| formula | symmetry | case | functional | remark | atomic volume [A^3/atom] | lab value |
|---|---|---|---|---|---|---|
| Bi₄FeNb₁₀Sb | I422 | - | GGA-PBE | - | 19.8 | - |
| PtCrK₄F₁₂ | R3̄m | - | PET-OMat-S (machine-learned potential) | - | 16.7 | - |
| Ru₂LaLiO₆ | P4/mmm | at 5 gigapascals | GGA-PBE | - | 11.8 | - |
| Fe₂LaSrO₆ | P4/mmm | +2% axial strain in the [001] direction | MACE-MPA-0 (machine-learned potential) | - | 12.3 | - |
| BaSrRuHfO6 | F-43m | - | MACE-MPA-0 (machine-learned potential) | - | 13.7 | - |
| Ga₂InScO₆ | R3 | - | r²SCAN | - | 10.9 | - |
| nickel monosilicide | Pmmn | under biaxial strain of +3.6% in the (001) plane | PW91 | - | 12.4 | unstrained NiSi (Pnma): volume 12.15 Å³/atom (diffraction) |
| ordered In₁.₅Ga₀.₅O₃ | R3 | - | SevenNet-0+D3(BJ) (machine-learned potential) | - | 12.2 | - |
| ordered Hf₀.₂₅Zr₀.₂₅Ti₀.₅O₂ | C222 | -1.6% axial strain in the [001] direction | MACE-MPA-0 (machine-learned potential) | - | 13.2 | - |
| TiAl₂Ba₃O₈ | Cm | - | SevenNet-0 (machine-learned potential) | - | 15.4 | - |
| MoTaGe₂Si₂ | Cm | - | GGA-PBEsol | - | 14.6 | - |
| HgZn3S2Se2 | Cm | -0.75% uniaxial strain along [100] | r²SCAN | - | 22.5 | - |
| MgCaNF | I4̄m2 | - | r²SCAN | - | 13.4 | - |
| AlCuRuNb | Pmmm | under biaxial strain of +1.6% in the (001) plane | MACE-MPA-0 (machine-learned potential) | doubtful: it relaxed to a cell whose proportions differ from the given one's by over 8% | 14.9 | - |
| cubic KCdF3 | Pm-3m | - | r²SCAN+D4 | - | 16.9 | KCdF3 (Pnma): volume 16.13 Å³/atom (diffraction) |
| SbAgSn₂Al₂ | P6̄m2 | at 1.5 gigapascals | PBE+D3 | - | 22.1 | - |